LDA run on ordered Hf0.5Zr0.5S2 in P-3m1 finished: calculated widest band gap in the vicinity of the Fermi level = 0.577 eV, calculated energy separation between the highest filled and lowest empty states = 0.577 eV
SevenNet-0 (machine-learned potential) run on Ti2HfCN2 in Imm2 (remark: without LO-TO splitting) finished: highest Γ-point phonon frequency = 566 cm^-1
LDA run on AlVSe2Te2 in Pm, 2D sheet, 1 layer (remark: doubtful) finished: spin polarisation near the Fermi level = 36.07 %
WC run on aluminium (Al), (001) surface plane, 10.0 Å film (remark: doubtful) finished: N(E) within ~0.2 eV of E_F = 0.435 states/eV per atom
EAM (force field) run on Fe3Co3Pd2PtNi3 in Pm (remark: doubtful: the cell and its end members may not have kept one structure) finished: alloy formation enthalpy from the Pm parent compounds FeCoPtNi and FeCoPdNi = 8.894 meV/atom
r2SCAN run on ordered Zr0.2Ti0.8N in R-3m, N-site O (site 1 of 3), 1 in 20 finished: N(E) within ~0.4 eV of E_F = 0.390 states/eV per atom
LDA+U run on ordered Hf0.5Ti0.5O2 in P2_1/m finished: volume = 18.3 A^3/atom
PBE run on zinc(II) selenide (ZnSe) finished: volume = 23.6 A^3/atom; vs expt.: volume 22.55 Å³/atom (diffraction)